Q: What does PBEsol give for ordered W₀.₅Mo₀.₅O₃ (P2₁, monoclinic) (-1.5% uniaxial strain along [010])?
A: The cell length a is 3.914 Å, the unit-cell edge length b is 7.371 Å, the lattice parameter c is 7.563 Å, the density is 5.720 g/cm³, the mean distance to the closest neighbouring atom is 1.770 Å and the d_min(W–first shell) is 1.763 Å.

Q: What does AM05 give for HfMoCo₄ (F4̄3m, cubic)?
A: The DOS within ~0.2 eV of E_F is 1.588 states/eV per atom.

Task: estimate the PBE result for a freestanding sheet of GaSe (-1.2% biaxial strain in its plane).
Answer: IP 5.88 eV

Q: What does PBE+D3+U give for CuSbCl₂I₂ (P3m1, trigonal) (at 3 GPa)?
A: The volume is 25.8 Å3/atom.

Q: What does PBE give for Hf2InC MAX phase (P63/mmc)?
A: The cell length a is 3.327 Å, the lattice parameter c is 14.89 Å, the density is 11.26 g/cm³, the mean distance to the closest neighbouring atom is 2.495 Å, the d_min(Hf–first shell) is 2.275 Å and the longest center-to-vertex distance in the Hf coordination polyhedron is 2.275 Å.
As measured, it has a = 3.304 Å (powder, X-ray diffraction) and a density of 11.57 g/cm³ (theoretical density from lattice parameters).

Q: What does LDA give for Al₂O₂Se (I4/mmm, tetragonal)?
A: The density is 4.557 g/cm³, the mean distance to the closest neighbouring atom is 2.111 Å, the cell length a is 3.401 Å, the lattice parameter c is 10.39 Å and the mean distance d_avg of the 4 nearest atoms from the Al site is 1.893 Å.

Task: estimate the r²SCAN result for Sc₄Mn₇Al (P3̄m1, trigonal) (-2% uniaxial strain along [11-20]).
Answer: volume 14.0 Å3/atom

Task: estimate the PBE result for SnSi₅C₆ (P3m1, trigonal) (remark: doubtful: it includes the strain energy of another functional's geometry).
Answer: E_f 0.05 eV per atom